Computed values

HSE06 hybrid DFT run on Rh-Ni-In compound Rh5NiIn6 (P2/m), (001)-oriented surface, 6.8 Å slab finished: density of states within about 0.2 eV of the Fermi level = 0.325 states/eV per atom
HSE06 hybrid DFT run on alpha-PbO2-type germanium dioxide (Pbcn) finished: calculated band gap = 4.1 eV [experiment: GeO2 (rutile, P42/mnm): band gap = 4.6 eV (single crystal, spectroscopic ellipsometry)]
HSE06 hybrid DFT run on HgTl2SnI4 (C2/m), neutral I interstitial, 24-atom cell finished: calculated gap between filled and empty levels = 0.000 eV
HSEsol run on vanadium chromium gallium selenide V2Cr2GaSe8 (Imm2), (110)-oriented surface, 15.1 Å slab finished: largest spin moment on one atom = 3.101 μB
PET-OMAD-S (machine-learned potential) run on tantalum tungsten vanadium carbide Ta2WV3C6 (C2/m), v_{Ta} (q = 0) center, pure-element reservoirs, 24-atom supercell finished: formation energy = 4.2 eV
DFT (PBEsol) run on Sc-In compound Sc2In3 (P4/m) finished: density of states within about 0.2 eV of the Fermi level = 0.717 states/eV per atom, shear modulus (Hill average) = 42.48 GPa, Young's modulus (Hill average) = 106.2 GPa, elastic constant C11 = 118.8 GPa, elastic constant C12 = 41.40 GPa, elastic constant C13 = 51.87 GPa
PET-MAD-S 1.6 (machine-learned potential) run on Nb-Pt-Ag-Pd compound Nb2Pt2Ag5Pd3 (Cm) finished: formation energy = -0.2 eV per atom
HISS run on V5Se3S (Cm) finished: density of states within about 0.4 eV of the Fermi level = 0.410 states/eV per atom